{"formula": "BiAgP2S6", "sg": "P-1, triclinic", "xc": "rVV10", "formation energy [eV atom⁻¹]": -0.29}
{"formula": "tetragonal InTlSe2", "sg": "I4/mcm, tetragonal", "xc": "rVV10", "formation energy [eV atom⁻¹]": -0.51}
{"formula": "Ag2Lu", "sg": "I4/mmm, tetragonal", "xc": "optB86b-vdW", "formation energy [eV atom⁻¹]": -0.34}
{"formula": "alpha-As2Te3", "sg": "C2/m", "xc": "r2SCAN+D3", "formation energy [eV atom⁻¹]": 0.00, "expt.": "formation enthalpy -38 kJ/mol, or -0.0788 eV/atom"}
{"formula": "HgCs2Se2", "sg": "Pbam, orthorhombic", "xc": "r2SCAN0", "formation energy [eV atom⁻¹]": -1.11}
{"formula": "Ca10Ge16B6O51", "sg": "Pba2", "xc": "r2SCANh", "formation energy [eV atom⁻¹]": -2.45}
{"formula": "PtAs2", "sg": "Pa-3", "xc": "B3LYP", "formation energy [eV atom⁻¹]": -0.52, "expt.": "formation enthalpy -176 kJ/mol, or -0.607 eV per atom (give or take 0.051, at 298 K, from decomposition pressures by torsion effusion)"}
{"formula": "β-GaNi", "xc": "LAK", "formation energy [eV atom⁻¹]": -0.28, "expt.": "formation enthalpy -91 kJ/mol (B2)"}